zinc-blende AlAs (F-43m), (110) surface, 16.1 Å film by WC -> calculated E_g (direct) 1.480 eV [experimental value: bulk AlAs (zincblende, F-43m): smallest direct gap 3.14 eV (300 K, transmission)]
(0001)-oriented MgGeO₃ ilmenite surface, 9.2 Å film by DFT-r2SCAN -> calculated E_g (direct) 4.668 eV [experimental value: bulk MgGeO3 (Pbca): optical gap 5.68 eV (polycrystal, 295 K, diffuse reflectance)]
CdHfCl₆ (R3), 2D slab, 3 layers by DFT-HSE06 -> calculated E_g (direct) 5.094 eV
(001)-oriented alpha-cristobalite GeO₂ surface (P4₁2₁2), 5.5 Å film by HSE03 -> calculated E_g (direct) 3.512 eV [experimental value: bulk GeO2 (rutile, P42/mnm): optical gap 5.35 eV (direct-allowed transition)]
GaAl₂Sb₂As (Imm2) by r2SCAN+D3(BJ) -> calculated E_g (direct) 0.924 eV
Al2GaAs3 (P3m1), (11-20) surface, 6.0 Å film by PBE0@PBE -> calculated E_g (direct) 1.787 eV
(11-20)-oriented ScZnAlO₄ surface (R3m), 4.8 Å film by DFT-PBE -> calculated E_g (direct) 3.166 eV
CdI2-type SnSe₂, 2D slab, 1 layer by PBE+D3 -> calculated E_g (direct) 1.121 eV [experimental value: bulk SnSe2 (CdI2 type (C6), P-3m1): smallest direct gap 1.62 eV (direct transition, optical absorption)]
ordered InSe₀.₅S₀.₅ (R3m), 2D slab, 2 layers by DFT (LDA) -> calculated E_g (direct) 1.159 eV
(100)-oriented ordered Cd₀.₅Hg₀.₅S surface (Pmn2₁), 6.2 Å film by DFT-PBEsol -> calculated E_g (direct) 1.677 eV
Sr2N (R-3m), (11-20) surface, 7.6 Å film by DFT-PBE (remark: doubtful: the gap is so narrow that the bands may be crossed or inverted) -> calculated E_g (direct) 0.159 eV
zinc-blende GaAs (F-43m), (110) surface, 8.1 Å film by DFT (LDA) -> calculated E_g (direct) 1.255 eV [experimental value: bulk GaAs (zincblende, F-43m): band gap 1.42 eV (300 K, spectroscopic ellipsometry)]
(100)-oriented ordered Cs₀.₅Rb₀.₅O surface (Imm2), 8.4 Å film by HSE06@PBE -> calculated E_g (direct) 2.351 eV
BiSbTe₃ (R3m), 2D slab, 1 layer by HSE06+D3(BJ) -> calculated E_g (direct) 1.383 eV
(001)-oriented trirutile-type Li₂TiF₆ surface, 9.1 Å film by DFT-r2SCAN -> calculated E_g (direct) 5.244 eV
α-GeSe, 2D slab, 4 layers by HSE06@PBE -> calculated E_g (direct) 1.334 eV [experimental value: GeSe (Pnma): smallest direct gap 1.52 eV (nanostructure, 4 layers, diffuse reflectance)]
(110)-oriented ZB InP surface, 6.2 Å film by WC -> calculated E_g (direct) 1.040 eV [experimental value: bulk InP (sphalerite, F-43m): band gap 1.35 eV (at Γ)]
(11-20)-oriented K₄ZnAs₂ surface (R-3m), 8.5 Å film by PBEsol+D3(BJ) -> calculated E_g (direct) 0.296 eV
WS₃ (P4/ncc), 2D slab, 1 layer by HSE06@PBE -> calculated E_g (direct) 1.635 eV
Cs₂PdPt₂Se₄ (Fmmm) by DFT-PBEsol -> calculated E_g (direct) 0.763 eV
HfO2 (Pca21), (100) surface, 10.4 Å film by HSE06@PBE -> calculated E_g (direct) 5.977 eV [experimental value: bulk HfO2 (phase not stated): smallest direct gap 5.9 eV]
(11-20)-oriented ordered CuGa₀.₅Al₀.₅O₂ surface (P-3m1), 7.4 Å film by DFT-PBEsol -> calculated E_g (direct) 0.862 eV
GeSi2 (Imma), (010) surface, 17.5 Å film, hydrogen-capped by HSE06@PBE -> calculated E_g (direct) 1.331 eV
(10-11)-oriented Rb₂CO₃ surface (P6₃/mcm), 6.1 Å film by PBE0@PBE -> calculated E_g (direct) 4.499 eV
(001)-oriented InSe surface (Pnnm), 6.2 Å film by DFT-PBEsol -> calculated E_g (direct) 0.731 eV [experimental value: bulk InSe (rhombohedral, R3m): smallest direct gap 1.35 eV]
RbAlO₂ (Pna2₁) by DFT-PBE -> calculated E_g (direct) 3.739 eV
(100)-oriented ordered Si₀.₅Ge₀.₅O₂ surface (P2₁), 4.4 Å film by DFT-PBEsol -> calculated E_g (direct) 4.332 eV
(11-20)-oriented TlIn₂P₃ surface (P3m1), 6.3 Å film by HSEsol -> calculated E_g (direct) 1.546 eV
(11-20)-oriented In₂AlP₂As surface (P3m1), 6.1 Å film by HSEsol -> calculated E_g (direct) 1.259 eV
β-Sn3N4 (P63/m) by DFT (LDA) (remark: doubtful: the gap is so narrow that the bands may be crossed or inverted) -> calculated E_g (direct) 0.135 eV [experimental value: Sn3N4 (γ, spinel, Fd-3m): band gap 1.55 eV]
Bi₂OS₂ (P4/nmm), 2D slab, 1 layer by rev-vdW-DF2 -> calculated E_g (direct) 0.967 eV [experimental value: Bi2OS2 (P4/nmm): optical gap 0.99 eV (from a Tauc plot that assumes a direct transition, at an unstated temperature, by diffuse reflectance, on a powder)]
Ge2STe (R3m) by DFT-PBE -> calculated E_g (direct) 0.388 eV